Calculations on a free-standing 2D crystal of 3R-MoS2 (R3m, rhombohedral) (3 monolayers) with LDA (remark: doubtful) yield an ionization potential of 5.41 eV. Measurements on MoS2 (2H monolayer, P63/mmc) find an ionisation energy of 6.02 eV (monolayer, UPS).